Calculated properties

- intermetallic MnNi₃CuIn (space group R3m): r²SCAN energy of formation -0.10 eV per atom
- calcium hafnium fluoride CaHfF₆ (space group Fm3̄m), compare: unasked: GGA-PBEsol volume in PBEsol 19.13 Å³ per atom, formation energy in PBEsol -3.860 eV per atom
- lead titanium oxide PbTi₂O₆ (space group P3̄1m): r²SCANh net moment 0.00 μB per atom
- Ba₂NBr (space group P3̄m1): r²SCAN+rVV10 net moment 0.00 μB per atom
- Li2HfWO6 (space group R3): r²SCAN net moment 0.00 μB per atom
- intermetallic SmRh₂ (space group Fd3̄m): GGA-PBE energy of formation -0.68 eV per atom [experiment: formation enthalpy = -196.5 kJ/mol (direct synthesis calorimetry at 1273 K)]
- manganese chloride Mn₃Cl₂ (space group R3̄m): r²SCAN+rVV10 energy of formation -0.73 eV per atom
- intermetallic Li₂Sc₅Ag (space group P6̄m2): GGA-PBE largest atomic moment 0.26 μB, magnetisation 0.00 T, size of the spin polarisation at Fermi level 0.0 %, lead of parallel spins over the best other order 0.0 meV per magnetic atom
- vacancy-ordered double perovskite PtCs₂Br₆ (space group Fm3̄m), gap: HSE06, wavelength: 589, thickness: 500: an independent-particle absorption spectrum (r²SCAN+rVV10, shifted to HSE06's gap) theoretical height of the onset of absorption above the band gap 0.58 eV, spread of the onset of absorption between polarisations 0.00 eV, absorption coefficient at 589 nm 0.00 per μm, limiting solar efficiency of a film 500 nm thick 6.4 %, refractive index at 589 nm 2.24, birefringence at 589 nm 0.000 [experiment: refractive index = 1.972 (powder, at 589 nm, grain immersion in white light)]
- Zr2B2Bi (space group P-6m2): r²SCAN net moment 0.00 μB per atom
- magnesium titanium platinum arsenide MgTiPt₂As₂ (space group R3m): r²SCAN net moment 0.00 μB per atom
- palladium thallium antimonide Pd₅TlSb (space group P4/mmm): r²SCAN volume 17.6 Å³ per atom
- barium cobalt nitride BaCoN (space group Cmcm): r²SCAN net moment 0.00 μB per atom
- strontium scandium fluoride SrScF₅ (space group C2/c): r²SCAN+rVV10 bulk modulus 67 GPa
- intermetallic CePt₂Be₄ (space group P4₂/mnm): GGA-PBE volume 13.8 Å³ per atom
- intermetallic Zr₂ZnGa₆ (space group Pmmm), no spin: GGA-PBE theoretical band gap 0.00 eV
- lanthanum beryllium carbide LaBe₂C₂ (space group P4/mbm): r²SCAN theoretical band gap 0.00 eV
- potassium vanadium oxide KVO₂ (space group Pbca): r²SCAN+U (remark: the magnetic order is undecided) net moment 0.50 μB per atom
- Ge₅B₂O₇Te₆ (space group P1): GGA-PBE volume 39.3 Å³ per atom
- cesium strontium bromide CsSrBr₃ (space group P4/mbm): HSE06 net moment 0.00 μB per atom
- spinel Al₂ZnS₄: DD-RSH-CAM with spin-orbit coupling theoretical band gap 3.85 eV [experiment: band gap = 3.42 eV (spinel)]
- ZB InP: r²SCAN+rVV10 density 4.75 g/cm³, energy above competing phases -251 meV/atom, cohesive energy 3.45 eV/atom [experiment: density = 4.787 g/cm³ (300 K), cohesive energy = 630 kJ/mol (heats of formation)]
- barium strontium chloride BaSr₂Cl₆ (space group I4/mmm): r²SCAN+rVV10 volume 33.5 Å³ per atom
- intermetallic YCoIn₅ (space group P4/mmm): r²SCAN volume 22.0 Å³ per atom
- bismuth antimonide Bi₇Sb (space group R3m): r²SCAN+D4 volume 35.5 Å³ per atom
- GdYSc2O6 (space group Pmc21): GGA-PBE volume 12.6 Å³ per atom
- CrAs₂O₇ (space group P1): r²SCANh theoretical band gap 1.39 eV
- rubidium copper chloride Rb₂CuCl₄ (space group Cmce): constrained RPA (on PBEsol's bands without spin) repulsion U in the frontier d bands by constrained RPA 2.0 eV, ratio U/W of the frontier d bands by constrained RPA 3.39, ratio of the cost of moving an electron between two ions to its orbitals' spread by hopping 4.01
- CsCr2F5 (space group C2/m): r²SCAN+U density 4.06 g/cm³, energy above competing phases 55 meV/atom
- iron oxide Fe₄O₅ (space group Cmcm): r²SCAN+U density 5.55 g/cm³
- potassium bismuth vanadium oxide KBiV₂O₆ (space group I4mm): r²SCAN+U net moment 0.00 μB per atom
- thallium silver barium telluride TlAg₂BaTe₄ (space group I4mm): r²SCAN+rVV10 volume 30.4 Å³ per atom